First-principles data

Crystal & Space group & Functional & B$_{0}$ [GPa] & experimental value \\
\hline
Ti$_{5}$Cr$_{4}$GeO$_{18}$ & P$\bar{1}$ & r2SCAN+U & 209 & - \\
W$_{2}$HgSe$_{4}$ & P$\bar{3}$m1 & r2SCAN+rVV10 & 47 & - \\
calcium ferrate(IV) & P2$_{1}$/m & r2SCAN & 148 & - \\
Mg3Sb2 & I-42d & r2SCAN & 40 & Mg3Sb2 (trigonal CaAl2Si2-type, P-3m1): bulk modulus 38 GPa (300 K, equation of state fit to powder XRD) \\
SnBi$_{4}$Pb$_{5}$GeTe$_{13}$ & P1 & r2SCAN & 26 & - \\
Ga2Ti2O7 & I4/m & r2SCAN & 172 & - \\
MoB$_{2}$S$_{4}$ & P6$_{3}$/mmc & r2SCAN+rVV10 & 59 & - \\
TiRh$_{2}$MgO$_{6}$ & R3 & r2SCAN+U & 214 & - \\
Cd$_{2}$CuTlSb$_{2}$Se$_{4}$S$_{2}$ & I$\bar{4}$2m & r2SCAN & 27 & - \\
AlCo$_{2}$Si$_{2}$ & P$\bar{3}$m1 & r2SCAN & 197 & - \\
orthorhombic CuGeO3 & Pmma & r2SCAN+U & 52 & bulk modulus 40 GPa (energy-dispersive synchrotron X-ray diffraction) \\
Sr4ONH2 & R-3m & r2SCAN+rVV10 & 47 & - \\
Zr$_{8}$Li$_{3}$N$_{12}$ & Cmmm & r2SCAN & 184 & - \\
KTlSe & P3m1 & r2SCAN+rVV10 & 19 & - \\
Al$_{12}$Zn$_{12}$MgLi$_{4}$ & I$\bar{4}$3m & r2SCAN & 76 & - \\
In$_{4}$Au$_{3}$Cs & P4/mmm & r2SCAN & 38 & - \\
Lu$_{4}$Sb$_{3}$Se & Cmmm & r2SCAN & 71 & - \\
ZnGeO3 & Pca21 & r2SCAN & 225 & - \\
BaHfSe3 & P21/c & r2SCAN & 32 & - \\
Sr3GeO5 & P4/ncc & r2SCAN & 54 & - \\
Sr$_{3}$BaCs$_{4}$Sb$_{3}$AsO$_{12}$ & P3 & r2SCAN & 33 & - \\
Hf$_{3}$YN$_{5}$ & Cmcm & r2SCAN & 225 & - \\
HfPbSiO$_{5}$ & P$\bar{1}$ & r2SCAN & 91 & - \\
SnZn$_{2}$BeP$_{2}$Te$_{2}$ & P$\bar{4}$m2 & r2SCAN+rVV10 & 66 & - \\